DFT results

PET-OMat-S (machine-learned potential) run on Bi3Sb2S (C2/m) finished: atomic volume = 30.5 Å3/atom
DFT-HSE06 run on Sc2TiO5 (Cmcm), (001) surface, 20.0 Å film finished: mean nearest-neighbor separation = 1.945 angstrom, slab thickness d between the centres of the outermost atoms = 18.19 angstrom, min. internuclear distance = 1.733 angstrom
r²SCAN+SOC run on Pt2Ag (P-3m1), (10-11) surface, 13.6 Å film finished: DOS within ~0.2 eV of EF = 0.908 states/eV per atom
DFT (LDA) run on InYI6 (C2), sheet, 1 layer finished: conduction band minimum below the vacuum level = 4.98 eV
DFT-r2SCAN run on Al5Ni2Pt2Rh (P4/mmm), (1 1 0) slab, 6.2 Å film finished: mean nearest-neighbor separation = 2.510 angstrom, slab thickness d between the centres of the outermost atoms = 4.439 angstrom, min. internuclear distance = 2.378 angstrom
r²SCAN50 run on AgAlTe2 (silver aluminum telluride) (I-42d), Hf substituting for Al, 1 in 10 (remark: doubtful) finished: calculated largest gap near EF = 3.694 eV [expt.: undoped AgAlTe2 (I-42d): band gap 2.27 eV (300 K, room-temperature measurement quoted from Tell et al.)]
DFT-PBEsol run on Al2AgPd6 (Fmmm) finished: calculated VBM–CBM gap = 0.00 eV
DFT-PBEsol run on ZnMgCd6S6Se2 (Fmm2) finished: formation energy from the elements = -0.72 eV atom⁻¹
DFT-PBEsol run on PdCoV2 (P4/mmm), (1 1 0) slab, 5.5 Å film finished: vacuum work function = 4.55 eV
rev-vdW-DF2 run on W3TaS4Se4 (Pmm2), neutral Se vacancy (next to 3 W), 24-atom cell finished: DOS within ~0.4 eV of EF = 0.387 states/eV per atom
DFT-PBEsol run on LaTaO4 (I41/a), (101) surface, 14.6 Å film finished: E_vac − E_VBM = 5.24 eV
DFT-HSE06 run on CoCu (R-3m), (11-20) surface, 7.4 Å film (remark: doubtful: it includes the strain energy of another functional's geometry) finished: surface energy σ = 1.54 J m⁻²
r²SCAN+D3(BJ)-ATM+SOC run on BaCu2GaS4 (I-42m), (100) surface, 15.8 Å film (remark: doubtful: the cell's symmetry or starting geometry may have kept it from a lower structure) finished: vacuum work function = 5.35 eV
DFT-PBEsol run on Al5CuCo4 (P4/mmm) (remark: without LO-TO splitting) finished: ω_max(Γ) = 412 cm^-1
DFT-PBEsol run on NbK3Se2Te2 (Fmm2) finished: hole effective mass (harmonic mean over directions) = 0.716 mₑ
AM05 run on AuTi3C (Pm-3m), B substituting for C, 1 in 8 finished: DOS within ~0.4 eV of EF = 0.712 states/eV per atom
DFT-r2SCAN run on Ni3CoFe (R3m), (11-20) slab, 7.4 Å film finished: vacuum work function = 4.21 eV
r²SCAN+rVV10 run on FeCs4O3 (P-1), neutral Cs vacancy (site 4 of 4), 32-atom cell, from the pure elements (remark: doubtful: it includes the strain energy of another functional's geometry) finished: formation enthalpy = 1.16 eV
DFT-PBEsol run on FeNb2 (I4/mmm), neutral Fe vacancy, 27-atom cell, Nb-rich finished: formation enthalpy = 1.72 eV
DFT-HSE06 run on Hg2ZnSeTe2 (P3m1), neutral Se-on-Hg antisite (next to 4 Te), 24-atom cell, from the pure elements (remark: doubtful: it includes the strain energy of another functional's geometry) finished: formation enthalpy = 2.21 eV
BEEF-vdW run on KErTe2 (R-3m), (11-20) surface, 4.4 Å film finished: conduction band minimum below the vacuum level = 5.05 eV
r²SCAN+D3(BJ) run on Hf3Se2 (I4/mmm), sheet, 3 layers finished: mean nearest-neighbor separation = 2.741 angstrom, vertical height h between the lowest and highest atoms = 22.55 angstrom, average layer spacing d_avg = 8.407 angstrom
DFT-HSE06 run on Al3FeMn2 (P4/mmm), (1 0 1) slab, 5.4 Å film finished: DOS within ~0.2 eV of EF = 0.287 states/eV per atom, spin polarisation of the electronic states near the Fermi level = 19.36 %, highest spin magnetic moment among all atomic sites = 4.180 Bohr magnetons
DFT-PBEsol run on InCo8 (I4/mmm), (0 0 1) slab, 7.1 Å film finished: mean nearest-neighbor separation = 2.358 angstrom, slab thickness d between the centres of the outermost atoms = 6.008 angstrom, min. internuclear distance = 2.303 angstrom